Simulation summary

Q: What does r²SCAN+U give for Mn₂Na₃SbO₆ (space group C2/m)?
A: The volume is 12 Å³/atom.
In the lab, it shows a volume of 11.72 Å³/atom (298 K, diffraction).

Task: estimate the r2SCAN meta-GGA result for Bi₂Li₃O₂F₅ (space group Cmc2₁).
Answer: volume 13 Å³/atom